First-principles data

[DFT-r2SCAN] Mo3As [Pm-3n], (210) surface: WF = 4.5 eV
[r2SCAN+rVV10] orthorhombic PbSn9O20 [Cmmm, orthorhombic]: calculated band gap = 1.3 eV
[G₀W₀@r2SCAN] cubic Sr2Si [Fm-3m], start: r²SCAN: smallest vertical quasi-particle gap at the G₀W₀ level with an r²SCAN reference = 1.00 eV, direct QP gap minus fundamental QP gap (G_0W_0 from r2SCAN) = 0.00 eV
[DFT-r2SCAN] tetragonal Fe9Ga (121) surface [P4/m, tetragonal]: surface energy per unit area = 2.3 J/m2
[r2SCAN+rVV10] Hf3CoCu3Si2 [P-62m]: bulk modulus = 162 GPa
[DFT-HSE06] orthorhombic Ba2TiO4 [Pnma, orthorhombic]: mean atomic volume = 18 Å³/atom [measured: Ba2TiO4 (P21/c): volume 17.65 Å³/atom (diffraction)]
[DFT-r2SCAN] trigonal Ru2PtSn6 [P-3m1, trigonal]: bulk modulus = 110 GPa
[the study of doping limits (r2SCAN, against HSE06's band edges)] rhombohedral Ir2Mo3O12 [R-3c, rhombohedral]: p-type doping limit relative to the valence band maximum = 0.20 eV, n-type doping limit below the conduction band minimum = 0.56 eV
[DFT-r2SCAN] L12 Ni3Pt (111) surface [Pm-3m, cubic]: surface energy per unit area = 1.9 J/m2
[r2SCAN+U] triclinic Y5W6O26 [P-1, triclinic]: volumetric mass density = 6.13 g/cm³
[DFT-HSE06] gamma-Si3N4: calculated band gap = 4.8 eV [measured: band gap 5.05 eV (γ, spinel, direct)]
[r2SCAN+rVV10] paraelectric LiNbO3 (11-26) surface [R-3c, rhombohedral] (remark: a learned potential puts a cut that couldn't be used 0.10 J/m² lower; the crystal distorts in a learned potential): semi-local DFT electron affinity (EA) = 4.47 eV, ionisation energy I at the semilocal level = 7.47 eV [measured: LiNbO3 (R3c): electron affinity 1.5 eV]
[DFT-r2SCAN] orthorhombic AgSbSiO5 (100) surface [Pnna, orthorhombic] (remark: perhaps lowered by a distortion): surface energy per unit area = 1.4 J/m2
[DFT-PBEsol] hexagonal Hf2Zr4Pb2SnC4 [P-6m2, hexagonal]: net spin moment = 0.0 μB per atom
[DFT-r2SCAN] coesite (SiO2) [C2/c]: formation enthalpy = -3.0 eV/atom [measured: formation enthalpy -905 kJ/mol (coesite, 298 K)]
[r2SCAN+U] tetragonal MoSi2O7 [P4/mnc, tetragonal]: formation enthalpy = -2.6 eV/atom
[r2SCAN+rVV10] rock-salt CdS [Fm-3m]: bulk modulus = 86 GPa [measured: CdS (P63mc): bulk modulus 61.5 GPa]
[DFT-r2SCAN] cubic TaMnSb [F-43m, cubic]: mean atomic volume = 18 Å³/atom
[r2SCAN+rVV10] monoclinic Sn2Se3S [C2, monoclinic]: net spin moment = 0.0 μB per atom
[r2SCAN+rVV10] Na4W11Si18 [P4/nmm]: formation enthalpy = -0.2 eV/atom
[DFT-r2SCAN] orthorhombic ZrGa [Cmcm, orthorhombic]: net spin moment = 0.0 μB per atom
[HSEsol] monoclinic Hg2SO3F4 [P2_1/c, monoclinic]: calculated band gap = 2.9 eV
[DFT-r2SCAN] rhombohedral AuInSe2 [R-3m, rhombohedral], neutral indium vacancy (VIn), In-rich growth conditions: energy of formation = 3.1 eV
[DFT-r2SCAN] monoclinic Ba8Bi8AtCl39 [P2, monoclinic]: smallest principal value of the conduction-band effective mass tensor = 0.17 m_e, CB to CB+1 separation ΔE at the CBM k-point = 0.07 eV, minimum interband spacing to the next-higher band over near-edge electron states = 0.07 eV, splitting between the spin-up and spin-down conduction band minima = 0.00 eV, lowest hole effective mass in any crystal direction = 0.57 m_e, hole effective mass in the heaviest direction = 19.77 m_e
[a learned potential, on slabs that it relaxed and DFT didn't] rhombohedral K3Mo4O12 [R-3, rhombohedral]: Wulff-averaged surface energy from slabs optimized by a machine learning interatomic potential without DFT relaxation = 0.29 J/m2, Wulff area fraction of the main facet family from slabs relaxed with a machine-learning potential but not with DFT = 82 %, flatness of the Wulff construction from slabs optimized with a machine-learned interatomic potential and not with DFT = 1, Wulff shape elongation (MLIP-relaxed slabs, no DFT relaxation) = 2.58, Wulff shape sphericity (MLIP-relaxed slabs, no DFT relaxation) = 0.79
[DFT-r2SCAN] orthorhombic BaCaZn [Cmcm, orthorhombic]: bulk modulus = 16 GPa
[PBEsol ΔSCF, scaled to measurement] triclinic LaYB2O6 [P-1, triclinic], site: La1: Ce³⁺ 4f→5d_1 excitation energy = 3.41 eV, Ce³⁺ 5d–4f emission energy = 3.26 eV
[DFT-r2SCAN] orthorhombic CaZr2O4 [Cmcm, orthorhombic]: calculated band gap = 0.0 eV
[r2SCAN+rVV10] monoclinic CaYSi2Te6 [P2_1, monoclinic]: net spin moment = 0.0 μB per atom
[r2SCAN+rVV10] PbY3Bi4Te12 [R3m]: shear modulus G = 15 GPa, E-modulus = 38 GPa
[DFT-r2SCAN] trigonal La8Rh7 (0001) surface [P-3m1, trigonal]: surface energy per unit area = 1.0 J/m2
[r2SCAN+rVV10] Cs4RbTh10Ga24 [Pmm2]: net spin moment = 0.0 μB per atom